First-principles data

compound; space group; case; functional; average volume per atom [Å³/atom]; observed
lithium copper gallium selenide (LiCuGa2Se4); I-4, No. 82; uniaxial [110] strain of +0.75%; PET-MAD-S 1.6 (machine-learned potential); 22.6; -
Ir2InPb; P4/mmm; -; MS-PBEl; 17.7; -
V2AuCu; P4/mmm; -; PBEsol; 13.5; -
Pb2Be4S3Se3; P3m1, No. 156; -; vdW-DF3-opt2; 21.0; -
zinc metagermanate; Amm2, No. 38; uniaxial [010] strain of +2%; PBEsol; 14.3; -
BiSbO4; P1; -; BEEF-vdW; 14.3; BiSbO4 (C2/c): volume 12.86 Å³/atom (293 K, diffraction)
CsNa2H3; Immm; -; PBEsol; 19.1; -
barium palladium tin silicide (BaPdSnSi2); I4mm, No. 107; -; r2SCAN; 22.5; -